DFT results

Experimentally, Ti2Ni (Fd-3m) has a formation enthalpy of -83.68 kJ/mol (298 K). Within GGA-PBEsol, Ti<sub>2</sub>Ni intermetallic (#139) is found to have a formation energy of -0.31 eV/atom.

the niobium ruthenium oxide NbRuO<sub>4</sub> (#65) (superlattice, 1/1 stacking) was studied in MACE-MPA-0 (machine-learned potential), where its bulk modulus equals 203 GPa.

Within r²SCAN, ordered Ta<sub>1.5</sub>Nb<sub>1.5</sub>Zn (#155) (superlattice, 1/1 stacking) is found to have an electronic DOS in a window of about ±0.4 eV centered on the Fermi energy of 1.179 states/eV per atom.

Within HISS+SOC, a sheet of PbAt<sub>2</sub> (bilayer, one layer rotated by 180°, At directly above At) is found to have an electron affinity of 4.41 eV.

When VNi2 (Immm) is measured, the volume is 11.57 Å³/atom (diffraction). Pt2Mo-type VNi<sub>2</sub> (#71) was studied in r2SCAN+rVV10, where its volume per atom equals 11.0 Å3/atom.

B2AsP (Pmc21) was studied in PBEsol+D3(BJ) (remark: doubtful: it includes the strain energy of another functional's geometry), where its formation energy equals -0.22 eV/atom.

InIr<sub>5</sub> intermetallic (#164) was studied in GGA-PBEsol, where its formation energy equals 0.15 eV/atom.

Within PET-OMat-S (machine-learned potential), ScInN2 (P-421m) (2 + 2 superlattice) is found to have a volume per atom of 16.0 Å3/atom.

Within r²SCAN, the hafnium zirconium titanium nitride Hf<sub>2</sub>ZrTiN<sub>2</sub> (#10) (superlattice, 2/2 stacking) is found to have a formation energy of -1.33 eV/atom.

Within r²SCAN, the strontium iron copper oxide Sr<sub>2</sub>FeCuO<sub>4</sub> (#38) (superlattice, 1/1 stacking) is found to have a total magnetic moment per atom of 0.54 Bohr magnetons per atom.

LaGaTeSe (Pm) (2 + 2 superlattice) was studied in r²SCAN, where its volume per atom equals 27.5 Å3/atom.

Within LDA, VCrW6 (Pmmm) (1 + 1 superlattice) is found to have a calculated band-gap energy of 0.00 eV.

A sheet of MnSeTe was studied in LDA, where its electronic DOS in a window of about ±0.2 eV centered on the Fermi energy equals 0.634 states/eV per atom, its spin polarization near the Fermi level equals -29.12 % and its largest local magnetic moment (spin contribution) equals 2.804 Bohr magnetons.

Within r²SCAN, TaVMo<sub>2</sub>Mn<sub>2</sub>Ge<sub>2</sub> (#115) (superlattice, 2/2 stacking) (remark: doubtful) is found to have an electronic DOS in a window of about ±0.4 eV centered on the Fermi energy of 0.512 states/eV per atom, a spin polarization near the Fermi level of -80.60 % and a largest local magnetic moment (spin contribution) of 2.413 Bohr magnetons.

HfNi<sub>4</sub>Ag intermetallic (#216) was studied in LDA, where its electronic DOS in a window of about ±0.4 eV centered on the Fermi energy equals 0.778 states/eV per atom.

Hg4SrBiAs (R3m) (1 + 1 superlattice) was studied in GGA-PBEsol, where its volume per atom equals 26.7 Å3/atom.